First-principles data

Q: What does PET-OMat-S (machine-learned potential) give for Sn3CaSe4 (Cmmm) (remark: without LO-TO splitting)?
A: The ω_max(Γ) is 180 cm⁻¹.

Experiment gives unstrained CuSrO2 (Cmcm) a highest zone-centre phonon of 580 cm⁻¹ (single crystal, polarized far-infrared reflectivity fit).
Task: estimate the optPBE-vdW result for tetragonal CuSrO2 (+0.8% biaxial strain parallel to (001)) (remark: without LO-TO splitting).
Answer: ω_max(Γ) 455 cm⁻¹

Q: What does r2SCAN meta-GGA give for Au2ZnCl4 (I-4)?
A: The electron band mass is 0.34 m_e.

Q: What does WC give for CuNa2CsO2 (I4/mmm)?
A: The electron band mass is 0.52 m_e.

Q: What does HSE06 hybrid DFT give for Cd2HgS2Se (R3m) (remark: without LO-TO splitting)?
A: The ω_max(Γ) is 284 cm⁻¹.

Q: What does GGA-PBEsol give for Ga3NAs2 (I-4m2)?
A: The lowest ω_opt(Γ) (< 0 if imaginary) is 63.95 cm⁻¹.

Task: estimate the PET-OMat-S (machine-learned potential) result for L10 PdNi (remark: without LO-TO splitting).
Answer: ω_max(Γ) 238 cm⁻¹

As measured, K3BP2 (C2/c) has a volume of 29.20 Å³/atom (diffraction).
Q: What does BEEF-vdW give for K3BP2 (C2/c)?
A: The mean atomic volume is 30.2 Å^3/atom.

Q: What does r2SCAN meta-GGA give for Cu4TaNb3O12 (C2) (remark: doubtful: two programs disagree under PBEsol)?
A: The electron band mass is 2.26 m_e.

Q: What does GGA-PBEsol give for ordered Mg0.4Cd0.6Se (R-3m) (sheared by +1.8% between the [1-100] and [11-20] axes)?
A: The elastic strain energy is 0.811 meV per atom and the τ is 0.670 GPa.

Task: estimate the PET-OMat-S (machine-learned potential) result for Zn2AuLaGe (I4mm).
Answer: Hill-averaged shear modulus GH 33.36 GPa, VRH-averaged elastic modulus E 87.83 GPa, single-crystal elastic constant C11 119.3 GPa, single-crystal elastic constant C12 51.88 GPa, single-crystal elastic constant C13 66.97 GPa and single-crystal elastic constant C33 106.8 GPa

Experimentally, GeO2 (P42/mnm) has a volume of 9.20 Å³/atom (diffraction).
Task: estimate the GGA-PBEsol result for GeO2 (C2221).
Answer: mean atomic volume 16.4 Å^3/atom

Measurements on unstrained MoO3 (Pnma) find a static permittivity of 18 (298 K, at 1-40 kHz).
Q: What does r2SCAN meta-GGA give for MoO3 (P63) (+2.4% biaxial strain parallel to (10-10))?
A: The total (electronic + ionic) dielectric constant is 13.6.

Q: What does HISS give for Cd2Zn4Te5Se (Cm)?
A: The electron band mass is 0.14 m_e.

Q: What does optPBE-vdW give for Ta5W (C2/m)?
A: The mean atomic volume is 18.0 Å^3/atom.

Task: estimate the GGA-PBEsol result for Sn4Ag2Pd (R-3m).
Answer: enthalpy of formation -0.15 eV atom⁻¹

Experiment gives PtSi (Pnma) a volume of 14.79 Å³/atom (diffraction).
Q: What does r2SCAN meta-GGA give for orthorhombic PtSi (Pnma)?
A: The mean atomic volume is 15.1 Å^3/atom.

Task: estimate the MACE-MPA-0 (machine-learned potential) result for Co3HfB (Pm-3m) (remark: without LO-TO splitting).
Answer: ω_max(Γ) 631 cm⁻¹

Q: What does GGA-PBEsol give for Li2TiN2 (P-3m1) (remark: without LO-TO splitting)?
A: The ω_max(Γ) is 688 cm⁻¹.

Q: What does GGA-PBEsol give for ordered CdS0.8Te0.2 (R3m)?
A: The Hill-averaged shear modulus GH is 15.67 GPa, the VRH-averaged elastic modulus E is 42.97 GPa, the single-crystal elastic constant C11 is 78.15 GPa, the single-crystal elastic constant C12 is 47.78 GPa, the single-crystal elastic constant C13 is 39.52 GPa and the single-crystal elastic constant C33 is 88.67 GPa.

Task: estimate the HSE06+D3 result for ZrLi2I6 (R-3).
Answer: theoretical band-gap energy 2.69 eV

Task: estimate the optB86b-vdW result for Al2NiRh (P4/mmm).
Answer: enthalpy of formation -0.85 eV atom⁻¹

Q: What does GAM give for NaGeCl3 (R3c)?
A: The ΘD (elastic) is 143.4 K.

Q: What does mTASK give for In2AuTi (P4/mmm) (uniaxial strain ε = -2.4% along [001])?
A: The theoretical band-gap energy is 0.00 eV.